* CaAuAl (space group Pnma): DFT (r2SCAN) formation energy -0.75 eV/atom
* BaCe(CO3)2F (space group R-3m): r²SCAN+rVV10 formation energy -2.74 eV/atom
* Hf2TaN4 (space group Fd-3m): DFT (r2SCAN) formation energy -1.58 eV/atom
* Sr3Au4Al4 (space group I-43m): DFT (r2SCAN) formation energy -0.69 eV/atom
* Zr4Cu4Si4As4H (space group P4mm), without spin polarization: DFT (r2SCAN) formation energy -0.56 eV/atom
* Li5YS4 (space group P2/m): DFT (r2SCAN) formation energy -1.74 eV/atom
* Ca6Sn2NF (space group Fm-3m): DFT (r2SCAN) formation energy -1.44 eV/atom
* layered alpha-lithium aluminate, without spin polarization: DFT (r2SCAN) formation energy -2.97 eV/atom; vs measured: LiAlO2 (P41212): formation enthalpy -1190 kJ/mol (298 K, Kubaschewski's thermochemical tables)
* BaPd3Al2 (space group P6/mmm): DFT (r2SCAN) formation energy -0.80 eV/atom
* Dy3Cu7Si4 (space group C2/m): DFT (r2SCAN) formation energy -0.51 eV/atom
* Ti3Ni2Zn3 (space group P-62m): DFT (r2SCAN) formation energy -0.31 eV/atom
* MnZn8 (space group C2/m): DFT (r2SCAN) formation energy 0.08 eV/atom
* Ti6AlSn (space group P-6m2): DFT (r2SCAN) formation energy -0.30 eV/atom
* Cu2HgAlS4 (space group I-42m): r²SCAN+rVV10 formation energy -0.59 eV/atom
* Sc5WRu6 (space group Cmmm): DFT (r2SCAN) formation energy -0.56 eV/atom
* bismuth monotelluride (space group P-3m1): r²SCAN+D4 formation energy -0.23 eV/atom; vs measured: formation enthalpy -34 kJ/mol (298 K, EMF of concentration cells)
* Al2GeS (space group P-4m2): DFT (r2SCAN) formation energy -0.48 eV/atom
* MnP-type platinum silicide: DFT (r2SCAN) formation energy -0.69 eV/atom; vs measured: formation enthalpy -120 kJ/mol, or -0.62 eV/atom (298.15 K)
* LaNi (space group Cmcm), without spin polarization: DFT (r2SCAN) formation energy -0.26 eV/atom; vs measured: LaNi (Cmcm): formation enthalpy -49.6 kJ/mol (298 K, high temperature calorimetry)
* Ti5Pd (space group P4/mmm): r²SCAN+rVV10 formation energy -0.17 eV/atom
* SrGdBi (space group I4/mmm): DFT-LDA formation energy -0.80 eV/atom
* Pu2Ni2In (space group P4/mbm): DFT (r2SCAN) formation energy -0.34 eV/atom
* Pb2P2Se6 (space group P21/c): r²SCAN+rVV10 formation energy -0.41 eV/atom
* BaCoO2 (space group P3121): r²SCAN+rVV10 formation energy -2.04 eV/atom
* Y8GaAl7O24 (space group P-1): DFT (r2SCAN) formation energy -3.56 eV/atom
* Bi7ScGe8Te20 (space group P3m1): r²SCAN+D4 formation energy -0.23 eV/atom
* Ba(BrO3)2·H2O (space group C2/c): r²SCAN+rVV10 formation energy -0.87 eV/atom; vs measured: formation enthalpy -1050 kJ/mol for BaH2Br2O7, or -0.911 eV/atom (compiled standard thermodynamic table)
* Ru5Ir7 (space group Cm): DFT (r2SCAN) formation energy -0.03 eV/atom
* HfPd4Au4 (space group I4/mmm): DFT (r2SCAN) formation energy -0.46 eV/atom
* DyFe2Al2B (space group P4/mmm): DFT (r2SCAN) formation energy -0.35 eV/atom
* Sr2IrSi (space group R3m): r²SCAN+rVV10 formation energy -0.58 eV/atom
* KAlSb4 (space group Pnma): r²SCAN+rVV10 formation energy -0.30 eV/atom